When RuGa$_{2}$ (Fddd) ((001) biaxial strain, ε$_{∥}$ = +2.25%, ε$_{⊥}$ = 0) is calculated with r²SCAN, the calculated band gap is 0.32 eV. When unstrained RuGa2 (Fddd) is measured, the optical gap is 0.85 eV (298 K).
We ran LDA on NaLa$_{2}$TaO$_{6}$ (P2$_{1}$/c) (under +1.5% shear between [010] and [100]) and found that its calculated band gap is 3.99 eV.
We ran RS-DDH on CsInF$_{2}$Cl$_{2}$ (P4/mmm) and found that its calculated band gap is 6.72 eV.
We ran HSE06 on GaNbO$_{4}$ (I-4) and found that its calculated band gap is 6.57 eV.
We ran HSE06 on Ga5As4Sb (I-4) and found that its calculated band gap is 1.18 eV.
We ran PBEsol on InAlP2 (P-4m2) (at 0.5 GPa) and found that its calculated band gap is 1.32 eV. As measured, Al0.5In0.5P (alloy, F-43m) has a smallest direct gap of 2.69 eV (film, 5 K).
When CsMgAgSe2 (Cmme) (on the lattice of CsMgAgS2) is calculated with HSE06, the calculated band gap is 2.98 eV.
When wolframite-type ScNbO$_{4}$ is calculated with AK13, the calculated band gap is 3.76 eV. In the lab, it shows a band gap of 4.8 eV (monoclinic wolframite-type, powder, UV-vis diffuse reflectance).